Formula  Space group  Case  Functional  Remark  Result  measured
Na3TbCl6  P21/c  -  r2SCAN+rVV10  -  atomic volume 24.4 Å³/atom  -
Al-doped 4H-SiC (N_Al = 10^18.65 cm⁻³, T_growth = 1700 °C, anion share = 1)  -  -  VASP (PBEsol with hybrid band edges)  -  decimal logarithm of the hole number density per cubic centimetre 16.36; log10 of the compensating charge density in e/cm³ 14.53; supersaturation (μ − μ_sat) -0.687 eV  -
GaAs:Mg (47% AlAs, [Mg] = 10^18.4 cm⁻³, growth temperature 750 °C, anion share 0.55)  -  -  Ours   (r2SCAN)  -  decimal logarithm of the hole number density per cubic centimetre 18.24; E_A − E_V 0.0407 eV; supersaturation (μ − μ_sat) -0.248 eV  -
Si2O3Cl2  C2  -  optB86b-vdW  -  layer exfoliation energy 9.2 meV Å⁻²  -
Ca2P2Se6  P21/c, No. 14  -  PBEsol ΔSCF, scaled to measurement  -  energy of the first 4f→5d absorption band of Ce³⁺ 2.92 eV; Ce³⁺ 5d–4f emission energy 2.47 eV  -
Ni7B2  C2/c  (100) surface  RPBE  -  DFT (RPBE) adsorption energy for C* 1.01 eV; DFT (RPBE) adsorption energy for O* -0.32 eV; RPBE adsorption energy difference E_ads(C) − E_ads(O) 1.33 eV  -
fluorite-type copper dialuminide(1 1 1) surface  Fm-3m, No. 225  -  r²SCAN  -  electron work function 4.43 eV  -
VO(BO3)  P3  -  r²SCAN  -  electronic part of the relative permittivity at the r²SCAN level 2.68  -
Pt/Ir(111), 170 °C, 10000 Pa  -  -  RPBE  -  lowest energy of exchange with the subsurface layer 0.62 eV; E_a(O + H) 0.84 eV; OH + H reaction barrier 0.28 eV  -
ZnRhTh  Pnma, No. 62  -  r²SCAN  -  D_calc 11.03 g cm⁻³; energy relative to competing phases 5 meV/atom; cohesive energy E_c 5.05 eV per atom; Fermi-level density of states 0.50 per eV per atom  -
DyNiC2  Amm2  -  r²SCAN  -  E_f -0.45 eV per atom  -
Ag(111) (T = 25 °C, p = 1 Pa)  -  -  Ours   (PBE)  counted from water less hydrogen  ΔE_O 2.21 eV  -
AlB2-type Al2Th  -  -  GGA-PBE  -  calculated band gap E_g 0.00 eV  -
PtRuHo2  I4/mmm, No. 139  -  r²SCAN  4f levels left out  calculated band gap E_g 0.00 eV  -
wurtzite indium mononitride  P63mc, No. 186  -  r2SCAN+rVV10  -  atomic volume 15.5 Å³/atom  volume = 15.39 Å³/atom (diffraction)
10^20 cm⁻³ Nb-doped WS2 from growth at 1100 °C and anion share 0.65  -  -  Ours   (r2SCAN)  in holes, at the solubility limit  log₁₀(doping limit/cm⁻³) 20.78  -
Sb3TeI7  P3m1, No. 156  -  HSE06  -  calculated E_g (direct) 2.27 eV  -
ordered Cs0.25Rb0.75NbCl6  P2, No. 3  -  r²SCAN  -  D_calc 2.91 g cm⁻³; energy relative to competing phases 0 meV/atom; cohesive energy E_c 3.63 eV per atom  -
Ba2Sb  P63/mmc  (10-11) surface  r2SCAN+rVV10  -  surface energy per unit area 0.48 J m⁻²  -
Ir3Y  R-3m, No. 166  -  r²SCAN  -  D_calc 15.75 g cm⁻³; energy relative to competing phases 12 meV/atom; cohesive energy E_c 7.02 eV per atom; Fermi-level density of states 0.91 per eV per atom  -
SiO2: α-quartz with 2 C, 1 O and 2 H added, structure 90395c  -  -  Ours   (PBEsol)  -  ΔE vs. initial structure -5.57 eV  -
GaSr3P3  Cmce, No. 64  -  r2SCAN+rVV10  -  atomic volume 26.4 Å³/atom  volume = 26.57 Å³/atom (200 K, diffraction)
GaAs doped with germanium to 5×10¹⁶ cm⁻³ and strained by +0.3%  -  -  VASP (PBEsol)  the next with an even envelope  energy difference between the ground state and the next level 9.98 meV  -
GaP doped to 10^17.9 cm⁻³ with beryllium, grown at 725 °C in 10^−1.5 bar of hydrogen with the anion chemical potential a fraction 0 of the way from the anion-poor to the anion-rich limit, and subsequently annealed at 375 °C  -  -  VASP (PBEsol with hybrid band edges)  -  decimal logarithm of the hole number density per cubic centimetre 17.81; log10 of the compensating charge density in e/cm³ 16.02; supersaturation (μ − μ_sat) -0.212 eV  -
Th16As2O29  Fmm2, No. 42  -  r²SCAN  -  D_calc 9.50 g cm⁻³; energy relative to competing phases 209 meV/atom; cohesive energy E_c 7.69 eV per atom  -
AgKBr3  R-3c, No. 167  -  r2SCAN+rVV10  -  E_f -1.00 eV per atom  -
Pd7Cs2Sb2  P321, No. 150  -  r2SCAN+rVV10  -  D_calc 6.71 g cm⁻³; cohesive energy E_c 3.80 eV per atom; Fermi-level density of states 0.426 per eV per atom  -
AuCuCs2S2(1 1 0) surface  C2/m, No. 12  -  r2SCAN+rVV10  -  valence band maximum below the vacuum level 2.95 eV  -
Mg2OsH6  P-3m1  -  r²SCAN  -  total magnetic moment per atom 0.00 μ_B/atom  -
Al3Ga2Cu3  R3m, No. 160  -  r²SCAN  -  E_f -0.17 eV per atom  -
LiSiBO4  I-4, No. 82  -  DD-r2SCANH  -  calculated band gap E_g 11.03 eV  -
LaPd2Ga  Pnma  -  r²SCAN  -  E_f -0.90 eV per atom  -